DFT results

With PBEsol, we obtain for Sn2SrS3 (P-3m1) a me* of 0.20 m₀.
With r²SCAN+D3(BJ), we obtain for LiRb2N (P-4m2) an average DOS within approximately ±0.4 eV of the Fermi level of 0.596 states/eV per atom.
Calculations on In2Au2MgCa (P-3m1) with OFR2 yield a V/N of 21.8 Å^3/atom.
With r2SCAN, we obtain for orthorhombic potassium niobium oxide (+1.6% biaxial strain in the (010) plane, other dimensions held) (remark: without LO-TO splitting) a highest-frequency Γ mode without LO–TO splitting of 614 1/cm. When unstrained KNbO3 (orthorhombic perovskite, Amm2) is measured, the highest zone-centre phonon is 601 cm⁻¹ (ceramic, Raman).
With HSE06, we obtain for SnCoLa2 (R3m) an enthalpy of formation of -0.18 eV/atom.
Calculations on Ru2LaSiAs (I4mm) with r2SCAN yield a V/N of 18.2 Å^3/atom.
Calculations on Cu2ZnGeS3Te (Cm) (+1.5% shear strain between [001] and [010]) with SevenNet-l3i5+D3(BJ) (machine-learned potential) yield an energy relative to the unstrained structure of 0.309 meV atom⁻¹ and a τ of 0.331 GPa.
With HSE06, we obtain for Be3HgS2Se2 (Cmm2) an ω_max(Γ) of the simulation cell of 549.3 1/cm.
With HSE06, we obtain for Cu5Pd (Cmmm) an enthalpy of formation of -0.11 eV/atom.
With BLYP, we obtain for RbLi2PSe2S2 (Fmm2) a me* of 0.67 m₀.
With HSE06, we obtain for scandium oxysulphide (Sc2O2S) (P-3m1) (+3% biaxial strain in the (0001) plane) a computed minimum direct band gap of 3.952 eV.
Calculations on beta-elemental tin (-2% biaxial strain in the (110) plane) with GFN1-xTB (tight binding) yield an energy relative to the unstrained structure of 11.10 meV atom⁻¹ and an average in-plane stress (σxx + σyy)/2 (tensile > 0) of -3.682 GPa.
Calculations on Al2GaRuSc3Ge2 (Amm2) with PET-OMat-S (machine-learned potential) yield an incompressibility of 100 GPa.
With r2SCAN, we obtain for Zn3Ni2Rh (P4/mmm) an average DOS within approximately ±0.2 eV of the Fermi level of 0.331 states/eV per atom.
Calculations on Ti2Zr3TaN6 (P-3m1) with HSE12 yield a computed band gap of 0.00 eV.
Calculations on MnCuYGe2 (I-4m2) (-0.75% uniaxial strain along [110]) with HSE06 yield a lowest zone-center optical phonon frequency (negative if imaginary) of 92.45 1/cm.
With r2SCAN, we obtain for Zr4GaSnC2 (P-6m2) an intrinsic resistivity at 300 K of 21.5 μΩ-cm.
Calculations on GaZnAu2La (F222) with HSE06 yield a V/N of 21.3 Å^3/atom.
With r²SCAN+D3(BJ), we obtain for distrontium stannate (Sr2SnO4) (Cmce) (at 10 GPa) a computed minimum direct band gap of 4.484 eV. As measured, Sr2SnO4 (Cmce) at ambient pressure has an optical gap of 4.6 eV (roughly, at an unstated temperature, by optical absorption).
Calculations on Ga2CoSe4 (I-42m) (+1.5% biaxial strain in the (001) plane, other dimensions held) with HISS yield a computed band gap of 2.68 eV.
Calculations on Sn3SSe2Te3 (P3m1) (on the lattice of Pt3SSe2Te3) with mBEEF (remark: doubtful) yield an average DOS within approximately ±0.2 eV of the Fermi level of 0.375 states/eV per atom.
Calculations on MoZr2HfN4 (P2/m) with r2SCAN yield an average DOS within approximately ±0.2 eV of the Fermi level of 0.271 states/eV per atom.
With r2SCAN, we obtain for AgCsC2 (P4/mmm) (remark: without LO-TO splitting) a highest-frequency Γ mode without LO–TO splitting of 2011 1/cm. Experiment gives AgCsC2 (P42/mmc) a highest zone-centre phonon of 1965 cm⁻¹ (powder, Raman).
Calculations on TlLiNa2I4 (Cmmm) (-0.5% biaxial strain in the (010) plane) with LDA yield an energy relative to the unstrained structure of 0.244 meV atom⁻¹ and an average in-plane stress (σxx + σyy)/2 (tensile > 0) of -0.261 GPa.